Computed values

TiOF<sub>2</sub> [P3<sub>1</sub>21, #152]
functional: r²SCAN+rVV10
atomic volume: 13.7 Å³/atom

Na2FeGeS4 [I-4]
functional: r2SCAN meta-GGA
atomic volume: 23.0 Å³/atom

MnBeO<sub>3</sub> [C2/m, #12]
functional: r²SCAN+U
atomic volume: 8.4 Å³/atom

BiClF8 [P2/c]
functional: r²SCAN+D4
atomic volume: 15.7 Å³/atom
experiment: BiClF8 (P-1): volume = 15.43 Å³/atom (diffraction)